DFT results

[r2SCAN+D3(BJ)] AgAuBr4 (silver gold bromide) (C2/c): volume = 27.8 Å³/atom
[r2SCAN+SOC] La-Ag-Sn compound La2AgSn3 (Cm): volume = 27.6 Å³/atom
[PET-OMAD-S+D3(BJ) (machine-learned potential)] AlSb (aluminum antimonide) (Pa-3): volume = 25.4 Å³/atom; vs expt.: AlSb (F-43m): volume 28.86 Å³/atom (diffraction)
[r2SCAN+rVV10] YIn3O6 (R3): volume = 13.1 Å³/atom
[PET-OMAD-S (machine-learned potential)] Zr-Ta-Ag compound ZrTaAg (P4/nmm): volume = 18.7 Å³/atom
[DFT (r2SCAN)] NaBaHgBi (F-43m): volume = 33.7 Å³/atom
[DFT (LDA)] Li2ZnSi (lithium zinc silicide) (F-43m): volume = 12.7 Å³/atom; vs expt.: Li2ZnSi (P-3m1): volume 16.06 Å³/atom (diffraction)
[MACE-MPA-0 (machine-learned potential)] AgSc2AsSe2 (I-4m2), +3% uniaxial strain along [100]: volume = 28.8 Å³/atom
[DFT (r2SCAN)] YNi2B2C (I4/mmm), -1.2% biaxial strain in the (100) plane: volume = 10.6 Å³/atom
[rVV10] Ca2TeI2 (R-3m): volume = 37.1 Å³/atom
[DFT (r2SCAN)] Cu2SiS2Te (Imm2), at 12 GPa: volume = 17.8 Å³/atom
[BEEF-vdW] ordered Sc0.6Al0.4N (R-3m): volume = 10.3 Å³/atom
[SevenNet-0 (machine-learned potential)] Lu2O3 (Pbcn): volume = 13.2 Å³/atom; vs expt.: Lu2O3 (I213): volume 14.02 Å³/atom (diffraction)
[r2SCAN+D3(BJ)-ATM] Fr2PI4Br (I4mm): volume = 47.2 Å³/atom
[SevenNet-l3i5 (machine-learned potential)] Ca-Pt-Ga compound CaPtGa (P63/mmc): volume = 21.9 Å³/atom; vs expt.: CaPtGa (Pnma): volume 20.14 Å³/atom (diffraction)
[BLYP+U] Ir3CoSb4S4 (R3): volume = 19.9 Å³/atom
[hybrid DFT (HSE06)] Ti-Cr compound Ti3Cr2 (R-3m): volume = 14.4 Å³/atom
[DFT (r2SCAN)] ordered AgZnAl0.5Ga0.5S3 (P1): volume = 20.8 Å³/atom
[MACE-MPA-0 (machine-learned potential)] Mn-Co-Al compound Mn2CoAl (F-43m): volume = 11.7 Å³/atom
[DFT (r2SCAN)] ordered Cd0.4Hg0.4Zn0.2Te (R3m): volume = 34.0 Å³/atom
[DFT-PBEsol] VNbC2 (vanadium niobium carbide) (Pmm2): volume = 10.2 Å³/atom
[SevenNet-0 (machine-learned potential)] ordered Mg0.5Cd0.25Zn0.25O (P-4m2), +0.5% uniaxial deformation along [001]: volume = 13.4 Å³/atom
[hybrid DFT (HSE06)] CaIrRuGe2 (calcium iridium ruthenium germanide) (I-4m2): volume = 17.9 Å³/atom
[TM] LaInSe2 (lanthanum indium selenide) (Pmn21): volume = 26.2 Å³/atom